We ran DFT (PBEsol) on the (001) surface of GeSiN2O (P21) (14.4 Å film) and found that its VBM depth below vacuum is 6.54 eV.
We ran DFT (PBE) on the (010) surface of Li4GeSiS6 (Cm) (11.8 Å film) and found that its VBM depth below vacuum is 5.97 eV.
We ran DFT (r2SCAN) on the (100) surface of WTiO4 (Imm2) (4.0 Å film) and found that its VBM depth below vacuum is 4.63 eV.
We ran PBE+D3 on the (100) surface of HInO2 (Pmn21) (10.0 Å film) and found that its VBM depth below vacuum is 6.49 eV.
When the (112̄0) surface of CdInAlO₄ (R3m) (8.3 Å film) is calculated with DFT (PBEsol), the VBM depth below vacuum is 5.95 eV.
We ran DFT (PBEsol) on the (112̄0) surface of MgZn₄SSe₄ (R3m) (8.0 Å film) and found that its VBM depth below vacuum is 5.85 eV.
When the (112̄0) surface of In₃P₂As (P3m1) (6.3 Å film) is calculated with DFT (PBEsol), the VBM depth below vacuum is 5.11 eV.
When the (010) surface of Cd3Zn2S5 (Cm) (4.0 Å film) is calculated with r2SCAN+D3(BJ), the VBM depth below vacuum is 6.28 eV.
We ran rev-vdW-DF2 on a nanosheet of BP (P6₃/mmc) (1 layer) and found that its VBM depth below vacuum is 5.25 eV.
When a nanosheet of WMoSe₄ (Pmmn) (3 layers) is calculated with rev-vdW-DF2, the VBM depth below vacuum is 5.14 eV.
We ran DFT (PBEsol) on the (112̄0) surface of InAlAsSb (P3m1) (8.6 Å film) and found that its VBM depth below vacuum is 5.08 eV.
When the (112̄0) surface of HgCdSTe (R3m) (4.4 Å film) is calculated with DFT (PBE), the VBM depth below vacuum is 5.50 eV.
When the (101̄0) surface of Cu₂InAlO₄ (P3̄m1) (5.3 Å film) is calculated with r2SCAN+rVV10, the VBM depth below vacuum is 5.03 eV.
We ran DFT (PBE) on the (110) surface of zinc-blende AlP (F4̄3m) (15.5 Å film) and found that its VBM depth below vacuum is 5.72 eV.
We ran DFT (r2SCAN) on the (112̄0) surface of wurtzite MgSe (P6₃mc) (4.2 Å film) and found that its VBM depth below vacuum is 6.68 eV.
We ran PBE+D3(BJ) on the (0001) surface of akimotoite (MgSiO3) (R-3) (9.1 Å film) and found that its VBM depth below vacuum is 5.28 eV.
When a nanosheet of Ge₂SSe (Pmc2₁) (3 layers) is calculated with r2SCAN+rVV10 (remark: doubtful), the VBM depth below vacuum is 4.59 eV. Measurements on Ge2SSe (alloy, Pnma) find an ionisation energy of 5.6 eV (XPS).
We ran PW91 on a nanosheet of SnGeSeO₃ and found that its VBM depth below vacuum is 6.73 eV.
When the (112̄0) surface of In₂PAs (R3m) (6.4 Å film) is calculated with PBEsol+D3(BJ), the VBM depth below vacuum is 5.10 eV.
We ran DFT-LDA on the (10-10) surface of PbSi5C6 (P31m) (4.8 Å film) and found that its VBM depth below vacuum is 5.64 eV.
When a nanosheet of Zn₆P₃ICl₂ is calculated with HSE06@PBE (remark: doubtful), the VBM depth below vacuum is 4.52 eV.
We ran HSE06@PBE on the (001) surface of tetragonal BaO₂ (6.8 Å film) and found that its VBM depth below vacuum is 5.71 eV.
We ran vdW-DF-cx on the (100) surface of polar orthorhombic ZrO₂ (7.9 Å film) and found that its VBM depth below vacuum is 7.13 eV.
When the (110) surface of SnTiO₄ (I4₁md) (4.7 Å film) is calculated with rVV10, the VBM depth below vacuum is 8.15 eV.